Within PBE, B82 Ni2In (under 2 GPa) (remark: doubtful) is found to have a DOS within ~0.2 eV of EF of 0.646 states/eV per atom. ordered W0.5Mo0.5O3 (P2_1/m) ((001) in-plane biaxial strain of +2.25%) was studied in rev-vdW-DF2, where its harmonic mean of the directional hole effective masses equals 1.843 m_e, its ΔE vs. the undeformed cell equals 10.67 meV/atom and its mean in-plane stress σ∥ (positive = tensile) equals 5.812 GPa. When unstrained GaN (P63mc) is measured, the volume is 11.52 Å³/atom (diffraction). zinc-blende GaN (F-43m) (+3% biaxial strain in the (110) plane) was studied in GFN1-xTB (tight binding), where its volume per atom equals 13.5 Å^3/atom. Within PBE, In2Al3As5 (R3m) is found to have a harmonic mean of the directional hole effective masses of 0.120 m_e. As measured, unstrained Si3N4 (P63/m) has a volume of 10.39 Å³/atom (200 K, diffraction). beta-silicon nitride (uniaxial strain ∥ [0001]: -1.5%) was studied in PBEsol, where its volume per atom equals 10.4 Å^3/atom. Within PET-OMat-S (machine-learned potential), ordered Hf0.25Zr0.75C (Pm-3m) is found to have a shear modulus (VRH average) of 158.8 GPa, a Young's modulus (Voigt–Reuss–Hill average) of 385.5 GPa, a second-order elastic constant C11 of 461.5 GPa, a second-order elastic constant C12 of 105.6 GPa, a second-order elastic constant C44 of 147.2 GPa and a νH of 0.213. TiNb7N8 (Cmmm) was studied in WC, where its formation enthalpy equals -1.47 eV atom⁻¹. Al2NP (P-4m2) was studied in r2SCAN+rVV10 (remark: doubtful), where its DOS within ~0.2 eV of EF equals 0.049 states/eV per atom. Within PBE+D3(BJ), WMoS3Se (P3m1) (under 2 GPa) is found to have a relative volume change of -3.277 %. SrCrSi3O9 (Cc) was studied in r²SCAN, where its maximum atom-resolved spin moment equals 2.080 Bohr magnetons. As measured, BN (phase not stated) has a formation enthalpy of -254.4 kJ/mol (298 K). boron nitride (Fmm2) was studied in LDA, where its formation enthalpy equals -1.51 eV atom⁻¹. Ga2AlSb3 (P3m1) was studied in PET-MAD-S 1.6+D3(BJ) (machine-learned potential), where its incompressibility equals 52 GPa. Within PBE, CuPt-ordered Ga0.5Al0.5As (under 1 GPa) (remark: without LO-TO splitting) is found to have a highest optical phonon frequency at Γ of 355 1/cm. Within PBEsol, Rh3Ag3Sb2 (P4mm) is found to have a formation enthalpy of -0.06 eV atom⁻¹. When Mg0.5Zn0.5O (alloy, P63mc) is measured, the band gap is 4.5 eV (film). Within r2SCAN+rVV10, ordered Mg0.5Zn0.5O (Pmmn) (uniaxial strain ∥ [001]: +1.2%) is found to have a calculated smallest direct gap of 2.867 eV. Within PBE, SnGeO4 (Cmmm) (-1.5% uniaxial strain along [010]) (remark: doubtful) is found to have a mean high-frequency relative permittivity of 4.811.